Computed values

formula  symmetry  functional  result  expt.
As2 Hf1 Ti1  R3m  r²SCAN  mean Bader atomic volume of hafnium 13.8 Å³; mean Bader atomic volume of titanium 11.3 Å³; mean Bader atomic volume of arsenic 24.7 Å³  -
Ir5 Mn1 Ti4  P4/mmm  r²SCAN  (ρλ)_max (worst transport axis) 45.9 ×10⁻¹⁶ Ω m²; degree of spin polarization of the current 8 %  -
Ga1 La2 Ru2 Sn1  Cm  r²SCAN  per-atom electron population of the occupied La(5d) states 2.2; occupied La 5d band center relative to the Fermi level -2.21 eV; per-atom electron population of the occupied La(4f) states 0.3; occupied La 4f band center relative to the Fermi level -1.35 eV; per-atom electron population of the occupied Ru(4d) states 7.4; occupied Ru 4d band center relative to the Fermi level -1.93 eV  -
Ge1 In1 V6  Pm-3  r²SCAN  volume 14.8 Å³ per atom  -
Al1 Cr3 Li4 O8  P2/m  r2SCAN+U  largest on-site spin moment (sphere-integrated) 2.41 Bohr magnetons  -
brannerite-type ThTi2O6  -  HSE  computed E_gap 4.68 eV  -
Cr1 Cs1 Li1 O4  P2_1/c  r²SCAN  electron effective mass m_e* at 16° to [10−1] 10 m0; effective electron mass in the b direction 16 m0; electron effective mass in a direction tilted 25 degrees from the perpendicular to the ab plane 30 m0  -
Ga1 Ir2 Sc3  P4/mmm  r²SCAN  (ρλ)_max (worst transport axis) 21.7 ×10⁻¹⁶ Ω m²  -
Cu3 Ni4 Sn1  Pmma  r²SCAN  free-carrier plasma energy without interband screening 4.32 eV; minimum unscreened plasma energy over polarizations 4.08 eV; ħω of the lowest plasmon 13.92 eV; plasmonic FOM (−Re ε/Im ε) at 633 nm 0.47; solar-weighted absorptance of an optically thick sample 36 %; VLT (10 nm film) 29 %  -
Ni1 S3 Sb1 Tl1  P2_1/m  r2SCAN+rVV10  hole effective mass along b 0.65 m0; hole mass along an axis tilted 7° from [101] 3.1 m0; hole mass along an axis tilted 6° from [10−1] 21 m0  -
Zr9Re4B  P63/mmc  r²SCAN  imaginary dielectric function ε_2 (interband only) at 3 eV 19; imaginary dielectric function ε_2 (interband only) at 5 eV 11  -
VAs  Cmcm  r²SCAN  per-atom electron population of the occupied V(3d) states 3.9; occupied V 3d band center relative to the Fermi level -1.93 eV; per-atom electron population of the occupied As(4s) states 1.6; occupied As 4s band center relative to the Fermi level -11.46 eV; per-atom electron population of the occupied As(4p) states 3.8; occupied As 4p band center relative to the Fermi level -3.60 eV  -
C5 Y4  Pbam  r²SCAN  mean Bader charge on yttrium atoms 1.75 e; mean Bader charge on carbon atoms -1.40 e  -
Sn1 Sr1 Zn1  P6_3/mmc  r²SCAN  ħω_p 1.21 eV; rms band velocity at the Fermi level 3.33 ×10⁵ m/s; interconnect figure of merit ρλ 151 ×10⁻¹⁶ Ω m²; ω_p,min 0.82 eV; plasma frequency along the direction where it is highest 1.36 eV; ρ_0λ along the best axis 133 ×10⁻¹⁶ Ω m²  -
Ag1 C2 Ga1 V4  P-6m2  r²SCAN  (ρλ)_max (worst transport axis) 36.1 ×10⁻¹⁶ Ω m²  -
Pd2 Rh1 Zn5  I4/mmm  r²SCAN  average interband ε₂ between 800 and 2500 nm 38  -
Co3 Mg2 Zn1  R-3m  r²SCAN  principal EFG component V_zz at the Mg site -0.57 ×10²¹ V/m²; η_Q(Mg) 0.00; absolute value of eQV_zz/h at the magnesium nucleus 2.73 MHz; position of the highest-frequency peak in the magnesium NQR spectrum 0.818 MHz; principal EFG component V_zz at the Co site -3.24 ×10²¹ V/m²; η_Q(Co) 0.31  -
In2 S5 Sn2  C2/m  r2SCAN+rVV10  m_h at 7° to [100] 0.51 m0; hole effective mass along b 0.88 m0; hole effective mass at 7° from the c* axis 3.4 m0  -
Ba1 Pt1  P6_3/mmc  r²SCAN  density of states at the Fermi level 0.25 per eV per atom  -
Cs1 Lu1 Mn1 Se3  Cmcm  r2SCAN+rVV10  ΔH_f -1.66 eV/atom  -
C2 Co1 Dy1  Amm2  r²SCAN  imaginary dielectric function ε_2 (interband only) at 3 eV 12; imaginary dielectric function ε_2 (interband only) at 5 eV 6.0  -
NH4Be(NH3)F3·NH3  P2_12_12_1  r2SCAN+rVV10  d_NN(N–H) 1.02 Å; d_NN(Be–F) 1.54 Å  -
Ag4 Mg3 Y1  P4/mmm  r²SCAN  free-carrier plasma energy without interband screening 5.97 eV; minimum unscreened plasma energy over polarizations 5.75 eV; ħω of the lowest plasmon 9.35 eV; plasmonic FOM (−Re ε/Im ε) at 633 nm 0.95; solar-weighted absorptance of an optically thick sample 25 %; VLT (10 nm film) 33 %  -
Ag1 Mg3 Zn1  Cmcm  r²SCAN  real permittivity ε′ at 633 nm -28; imaginary dielectric function ε_2(633 nm) 15  -
F6 Fe1 Tl2 V1  I4/mmm  r2SCAN+U shifted to the HSE06 gap  computed excess of the optical onset over the energy gap 1.00 eV; direct optical absorption onset E_onset at 10 μm⁻¹ 3.47 eV; direct contribution to the absorption coefficient at 589 nm 0.00 per μm; ideal solar conversion efficiency of a 0.5 micron thick PV cell without phonon-assisted absorption 2.4 %  -
C9H21AuBr5P  Cc  r2SCAN+rVV10  computed direct band gap 1.95 eV; computed E_g (with SOC) 1.87 eV  -
Ca1 Sn1 Sr1 Zn1  F-43m  r²SCAN  imaginary dielectric function ε_2 (interband only) at 0.5 eV 95; imaginary dielectric function ε_2 (interband only) at 0.75 eV 68; imaginary dielectric function ε_2 (interband only) at 1 eV 39; imaginary dielectric function ε_2 (interband only) at 1.25 eV 48; imaginary dielectric function ε_2 (interband only) at 1.5 eV 19; imaginary dielectric function ε_2 (interband only) at 2 eV 15  -
Ni  P6_3/mmc  r²SCAN  ħω_p 6.82 eV; rms band velocity at the Fermi level 3.75 ×10⁵ m/s; interconnect figure of merit ρλ 5.51 ×10⁻¹⁶ Ω m²; ω_p,min 6.43 eV; plasma frequency along the direction where it is highest 7.00 eV; ρ_0λ along the best axis 5.26 ×10⁻¹⁶ Ω m²  Ni (Fm-3m): plasma energy = 4.9 eV, product of resistivity and mean free path = 18.3 10⁻¹⁶ Ω m² (film, 295 K, by Fuchs' model, Fuchs-Sondheimer fit of resistivity against thickness)
Be1 O1  P4_2/mnm  r²SCAN  in-plane (ab) hole effective mass 1.4 m0; effective mass of holes in the c direction 3.0 m0  -
CeYbCuTe3  Cmcm  r2SCAN+rVV10  volume 29.2 Å³ per atom  -
Na1 O6 Rb1 V2  C2/c  r2SCAN shifted to the HSE06 gap  static refractive index n(0) 1.86; ε_∞ 3.44; real part of the complex refractive index at 589 nm 1.90; long-wavelength Δn 0.117; 589 nm birefringence 0.123; V-number 25  -
LaFeNi2  P63/mmc  r²SCAN  principal EFG component V_zz at the La site -11.6 ×10²¹ V/m²; η_Q(La) 0.00; absolute value of eQV_zz/h at the lanthanum nucleus 57.6 MHz; position of the highest-frequency peak in the lanthanum NQR spectrum 12.4 MHz; principal EFG component V_zz at the Fe site 7.58 ×10²¹ V/m²; η_Q(Fe) 0.00  -